First-principles data

crystal & symmetry & system & functional & calculated widest gap near the Fermi level [eV] & calculated gap between filled and empty levels [eV] & expt. \\
\hline
Sb2SeTe2 & R3m & - & r2SCAN & 0.433 & 0.433 & Sb2SeTe2 (alloy, R-3m): band gap = 0.38 eV (4.2 K, infrared transmission) \\
CdZn3S3Se & Cm & under +1.6% of biaxial strain in the (001) plane (on the ordered crystal's own axes) & r²SCAN+rVV10 & 1.893 & 1.893 & - \\
LuIn2GaO6 & R3 & neutral In-on-Ga antisite, 40-atom cell & RPBE & 2.017 & 2.017 & - \\
Cu3NbSe4 & P-42m & Ta replacing Nb (Ta_Nb), ε_biaxial = -3%, strain plane (001) in the ordered-cell basis, doping level 1/4 & LDA & 1.150 & 1.150 & undoped Cu3NbSe4 (P-43m): band gap = 2.14 eV (powder, optical absorption) \\